Simulation summary

Crystal & Space group & Case & experiment & Theory & Remark & Mean atomic volume [A^3/atom] \\
\hline
C-type lanthanum oxide & - & biaxially strained by +2.4% in the (111) plane & unstrained La2O3 (Ia-3): volume 18.62 Å³/atom (diffraction) & r2SCAN+D3(BJ) & - & 18.7 \\
tin tungsten oxide SnWO5 & No. 6 & biaxially strained by -0.8% in the (001) plane & - & SevenNet-l3i5 (machine-learned potential) & - & 14.1 \\
intermetallic WTi & No. 74 & - & - & PET-OMat-S (machine-learned potential) & - & 16.4 \\
ordered Sn0.125Ge0.125Si0.75O2 & No. 5 & biaxially strained by +2% in the (010) plane & - & PET-OMat-S (machine-learned potential) & - & 16.6 \\
intermetallic CoAg & No. 166 & under uniaxial strain of +2.25% in the [0001] direction & - & DFT (PBEsol) & - & 13.9 \\
intermetallic TiTaAl2 & No. 156 & biaxially strained by -1.2% in the (0001) plane & - & DFT (PBE) & - & 16.9 \\
intermetallic AuAg2In2 & No. 41 & under 4 GPa pressure & - & r2SCAN meta-GGA & - & 20.3 \\
W (tungsten) & No. 229 & - & volume 15.85 Å³/atom (diffraction) & DFT (PBE) & - & 16.1 \\
MoSiC2 & P63mc & - & - & PET-OMat-S (machine-learned potential) & - & 11.6 \\
α-tungsten diphosphide & - & biaxially strained by -1% in the (001) plane & unstrained WP2 (C2/m): volume 14.60 Å³/atom (diffraction) & PET-OMat-S (machine-learned potential) & - & 14.7 \\
ordered Hf0.5Zr0.5NbO4 & No. 10 & under uniaxial strain of +1.5% in the [010] direction & - & DFT (PBE) & - & 10.8 \\
hafnium titanium carbide HfTi2C3 & No. 12 & under uniaxial strain of -1% in the [100] direction & - & PET-MAD-S 1.6 (machine-learned potential) & - & 10.9 \\
InGaSbCl & No. 156 & under 2 GPa pressure & - & rev-vdW-DF2 & - & 24.9 \\
ordered Sn0.25Si0.25Ge0.5 & No. 156 & under uniaxial strain of +2.4% in the [11-20] direction & - & GFN1-xTB (tight binding) & - & 25.7 \\
Mo2O3S3 & No. 12 & - & - & CHGNet 0.3.0 (machine-learned potential) & doubtful: it relaxed to a cell whose proportions differ from the given one's by over 8% & 20.7 \\
cobalt nickel silicide CoNiSi4 & No. 166 & under uniaxial strain of -0.75% in the [0001] direction & - & DFT (PBEsol) & - & 12.6 \\